Computed values

compound  space group  case  theory  calculated minimum direct band gap [eV]  lab value
tetragonal BaSrTiO₄(100)  No. 107  5.9 Å thick film  DFT (PBE)  2.050  -
SnGeO4  Pmn21  (100) surface, 9.3 Å film  HSE06 hybrid DFT  1.883  -
monoclinic ordered H₂Cd₀.₅Zn₀.₅O₂  No. 10  atomically thin sheet, 1 monolayer  r2SCAN meta-GGA  2.849  -
RbF  -  (001) film, about 11 Å thick, with Ag for the outermost Rb  PBE+D3  2.574  -
hexagonal NaBeAs(112̄0)  No. 194  3.8 Å thick film  HSEsol  2.432  -
orthorhombic InAl₂PAs₂(100)  No. 44  6.1 Å thick film  PBE+D4  0.697  -
rhombohedral CdCl₂  No. 166  atomically thin sheet, 3-layer  PBE+D3(BJ)  3.666  bulk CdCl2 (R-3m): band gap = 6.4 eV (single crystal, near-normal-incidence reflectance)
monoclinic BaGa₂As₂(010)  No. 14  10.1 Å thick film  PBE0@PBE  1.948  -